Calculated properties

NbSe2Br2 [P-1]; DD-PBE0; theoretical E_gap: 2.02 eV
Si2GeSn [R-3m]; HISS (remark: doubtful); theoretical E_gap: 0.67 eV
Sr2HfO4 [Pbam]; CAM-B3LYP; theoretical E_gap: 8.12 eV
W [Pm-3n], +1.5% biaxial strain in the (001) plane, other dimensions held; HSE06; theoretical E_gap: 0.00 eV [experiment: unstrained W (β, Pm-3n): band gap = 0 eV (a metal, no gap)]
Cr3Si-type Mo3Sn, under biaxial strain of -2% in the (001) plane; LDA (VWN); theoretical E_gap: 0.00 eV
bridgmanite (MgSiO3) [Pnma]; HSE06; theoretical E_gap: 7.95 eV [experiment: MgSiO3 (enstatite, Pbca): band gap = 8.8 eV (300 K, normal-incidence specular reflectance)]
Co2Pt8ZnCd [I4/mmm], under an applied pressure of 5 GPa; rev-vdW-DF2; theoretical E_gap: 0.00 eV
La3MgN [P4/mmm], using the La3ZnN cell parameters; HSE06; theoretical E_gap: 0.00 eV
Cr3Si-type Ti3Pt, under biaxial strain of -2% in the (111) plane; HSE06; theoretical E_gap: 0.00 eV [experiment: unstrained Ti3Pt (Pm-3n): band gap = 0 eV (a metal, no gap)]
h-BN, +1.5% [1-100] uniaxial strain, lateral dimensions fixed; GW (G0W0@r2SCAN); theoretical E_gap: 5.97 eV [experiment: unstrained BN (hexagonal, P63/mmc): band gap = 6.4 eV (approximate)]
Pd2RhIn3 [P-3m1]; HSE06; theoretical E_gap: 0.00 eV
MgGa2Se2Te2 [C2], +2% biaxial (100) strain at constant perpendicular cell length; HSE06; theoretical E_gap: 2.20 eV
Cu2InGaS4 [I-4], +0.75% uniaxial strain along [110]; MS2; theoretical E_gap: 0.64 eV
BeZnCd4Se6 [Cm], using the BeZnCd4S6 cell parameters; HSE12s+SOC; theoretical E_gap: 2.45 eV
MoPd4 [R-3m]; BEEF-vdW; theoretical E_gap: 0.00 eV
wurtzite ZnTe [P63mc], +0.75% uniaxial strain along [11-20]; TASK; theoretical E_gap: 2.62 eV [experiment: ZnTe (P63mc): band gap = 2.3 eV (nanostructure, micro-photoluminescence of single nanowires at room temperature)]
Pb3Se2Te [P21/m]; PBEsol; theoretical E_gap: 0.34 eV
RbLaS2 [P-3m1]; MS2; theoretical E_gap: 3.04 eV [experiment: RbLaS2 (R-3m): band gap = 3.84 eV (doped, band edge in photoluminescence excitation)]
YGaI4 [C2/m]; HSE06; theoretical E_gap: 1.85 eV
Mg2Ag4Si2Se5S3 [P1]; HSEsol; theoretical E_gap: 1.99 eV
La3Rh2In3 [P-62m], on the lattice of Sc3Rh2In3; HSE06; theoretical E_gap: 0.00 eV
Li2AcBSe3S [Cm]; HSE06; theoretical E_gap: 2.31 eV
Cd2Zn3S3Te2 [Cm]; DD-r2SCANH; theoretical E_gap: 1.85 eV
Li2PtH6 [Fm-3m], under biaxial strain of +2.4% in the (001) plane; HSE06; theoretical E_gap: 3.89 eV
Be2ZnSe3 [Cc], under biaxial strain of +2.4% in the (001) plane; DD-r2SCANH; theoretical E_gap: 3.96 eV
AsOBr [P4/nmm]; LDA; theoretical E_gap: 1.31 eV
LaPtGe2As [I4mm]; r2SCAN; theoretical E_gap: 0.00 eV
K2Ba2GaBO6 [Cm]; DD-RSH-CAM; theoretical E_gap: 6.01 eV
BeZn3SeTe2S [Pmm2]; DD-r2SCANH; theoretical E_gap: 2.54 eV
SnGe2O6 [P-31m]; r2SCAN+D3(BJ); theoretical E_gap: 2.45 eV
SiBiS3 [P-31m]; vdW-DF3-opt2; theoretical E_gap: 0.90 eV
VW2 [I4/mmm], strained +4.5% in shear between [001] and [110]; PBEsol; theoretical E_gap: 0.00 eV